Computed values

## cobalt monogermanide [Pnma, orthorhombic]
r2SCAN meta-GGA results
energy of formation: -0.10 eV per atom

## MgNiAl2O6 [R-3, rhombohedral]
r2SCAN meta-GGA results
bulk modulus: 223 GPa

## ZrNbFe2Co2AlSn [P-4m2, tetragonal], double counting: fixed, bands: r2scan, kelvin: 600
r2SCAN+DMFT at 600 K with a fixed double counting results
magnetic ions' share of the states at the poorer edge of the gap by DMFT, taken as 0 if there is no gap or a wide band sets it: 0.00 %

## Th2Fe2In [Immm, orthorhombic]
r2SCAN meta-GGA results
net moment: 0.62 μB per atom

## RuRhInSb4 [P2_1/c, monoclinic]
r2SCAN meta-GGA results
energy of formation: -0.32 eV per atom

## (210) TaNiSn surface [F-43m, cubic], no spin
r2SCAN meta-GGA results
remark: perhaps lowered by a distortion
surface energy: 1.47 J/m²

## YFeInGaN4 [P2_1, monoclinic]
r2SCAN meta-GGA results
net moment: 0.00 μB per atom

## SrW4Ge [Pmma]
r2SCAN meta-GGA results
remark: the magnetic order is undecided
largest atomic moment: 0.09 μB
magnetisation: 0.01 T
size of the spin polarisation at Fermi level: 0.00 %

## Ba4TiAs4 [P-43n, cubic]
r2SCAN meta-GGA results
energy of formation: -1.36 eV per atom

## ZnB4Sb3 [P1, triclinic]
r2SCAN+rVV10 results
energy of formation: 0.06 eV per atom

## NiIrO4 [Cmmm, orthorhombic]
r2SCAN+U results
density: 8.41 g/cm³
energy above competing phases: -5 meV/atom
states at Fermi level: 0.25 per eV per atom

## Cr6Ga2GeCN2 [Cmcm, orthorhombic], element: Cr
r2SCAN, initial state alone results
mean initial-state estimate of the Cr 2p3/2 binding energy: 573.66 eV
range of the initial-state estimates of Cr 2p3/2 over the sites: 0.37 eV

## NiPd2O3 [Pmm2, orthorhombic]
r2SCAN+U results
net moment: 0.03 μB per atom

## KCuMoO4(OH) [Pnma, orthorhombic]
r2SCAN meta-GGA results
volume: 13.4 Å³ per atom

## rock-salt thorium mononitride [Fm-3m, cubic]
DFT-LDA results
net moment: 0.00 μB per atom

## magnesium telluride [Pnnm, orthorhombic]
r2SCAN+rVV10 results
volume: 33.8 Å³ per atom
lab value: MgTe (P63mc): volume 33.00 Å³/atom (diffraction)